Computed values

At the HSE06@PBE level, Ge3N8Si3 in Pm (+2% biaxial strain in the (100) plane) shows a calculated smallest direct gap of 4.284 eV.
At the HSE06@PBE level, Al2Se3 in R-3c shows a calculated smallest direct gap of 2.295 eV. In experiments on Al2Se3 (defect wurtzite, P63mc), the band gap is 3.1 eV (300 K).
At the GW (G0W0@PBEsol) level, HfO4Zr in Pmmn shows a calculated smallest direct gap of 5.972 eV.
According to r2SCAN meta-GGA, an atomically thin sheet of ReS4V (+1% biaxial strain in its plane) has a calculated smallest direct gap of 1.327 eV.
At the DFT (PBE) level, As2CdGeRb in P-1 shows a calculated smallest direct gap of 0.772 eV.
According to HSE06@PBE, Br3Cs2I3Sn in Fmm2 (-2.4% biaxial strain in the (100) plane) has a calculated smallest direct gap of 1.335 eV. Experiment gives unstrained Br3Cs2I3Sn (cubic, Fm-3m) a band gap of 1.43 eV.
According to DFT (PBEsol), O6PbSr2Zr in Amm2 (at 2 GPa) has a calculated smallest direct gap of 1.430 eV.
According to rev-vdW-DF2, FGa2P in R3m has a calculated smallest direct gap of 0.870 eV.
According to HSE06 hybrid DFT, SrPbPBr in Pmm2 (on the lattice of BaPbPBr) has a calculated smallest direct gap of 1.696 eV.
At the HSE06 hybrid DFT level, Ba3In2O6 in I4/mmm (+2.4% uniaxial strain along [001], other dimensions held) shows a calculated smallest direct gap of 2.899 eV.
At the PBE0 level, Sc3In2N5 in I4/mmm (-3% biaxial strain in the (001) plane) shows a calculated smallest direct gap of 2.048 eV.
According to WC, AlGaSb2 in P-4m2 (+3% uniaxial strain along [110]) has a calculated smallest direct gap of 0.359 eV.
According to DFT (PBE), K2TaSbO6 in R-3 (on the lattice of Ag2TaSbO6) has a calculated smallest direct gap of 2.939 eV.
According to DFT (PBEsol), ScInO3 in R3c (at 3 GPa) has a calculated smallest direct gap of 2.911 eV.
At the B3LYP level, H3LaO3 in P6_3 shows a calculated smallest direct gap of 6.191 eV.
At the HSE06@PBE level, AuRb5Sb2 in R-3m (on the lattice of K5AuSb2) shows a calculated smallest direct gap of 1.852 eV.
According to r2SCAN meta-GGA, BiMgO5V in P2_1/c (+2.4% biaxial strain in the (001) plane) has a calculated smallest direct gap of 3.461 eV.
According to WC, Pb3STe2 in P-3m1 has a calculated smallest direct gap of 0.618 eV.
According to GW (G0W0@PBE), Ge2SbAsTe5 in P3m1 (remark: doubtful: the step to a band edge, which was taken from another method's bands, may not hold here) has a calculated smallest direct gap of 0.329 eV.
According to HSEsol, Ga2InN4Sc in P3m1 (+1% uniaxial strain along [0001]) has a calculated smallest direct gap of 2.164 eV.
At the DFT (PBEsol) level, GaPO4 in I-4 shows a calculated smallest direct gap of 5.053 eV. Experiment gives GaPO4 (P3121) a band gap of 7.1 eV.
At the HSE06 hybrid DFT level, GeMg2O6Sn in R3 shows a calculated smallest direct gap of 4.808 eV.
At the DFT-LDA level, InO6ScZn3 in R3m (on the lattice of Zn3InGaO6) shows a calculated smallest direct gap of 1.453 eV.
According to DFT (PBEsol), GaInP2 in P3m1 (+2% uniaxial strain along [0001], other dimensions held) has a calculated smallest direct gap of 0.496 eV. When unstrained Ga0.5In0.5P (alloy, F-43m) is measured, the band gap is 1.98 eV.
According to HSE06 hybrid DFT, an atomically thin sheet of PbTe has a calculated smallest direct gap of 1.564 eV.
According to DFT (PBE), AlBi2O6Sc in R3 (+2% biaxial strain in the (0001) plane) has a calculated smallest direct gap of 3.070 eV.
According to PBE0@PBE, aphthitalite (K3NaO8S2) (at 2.5 GPa) has a calculated smallest direct gap of 8.687 eV.
According to GW (G0W0@PBE), SbScSe2Te in R3m has a calculated smallest direct gap of 0.802 eV.
According to HSE06@PBE, CaHf2O6Sr in P4/mmm (at 6 GPa) has a calculated smallest direct gap of 5.654 eV.
According to HSE06 hybrid DFT, Al2N3Y in P2_1/m has a calculated smallest direct gap of 2.635 eV.
At the HSEsol level, Ba2O6SnTi in P4/mmm shows a calculated smallest direct gap of 3.405 eV.
According to PBE+D3(BJ), α-Ga2O3 in R-3c (+4.5% shear strain between [0001] and [1-100]) has a calculated smallest direct gap of 2.905 eV. As measured, unstrained Ga2O3 (corundum, R-3c) has a smallest direct gap of 5.32 eV.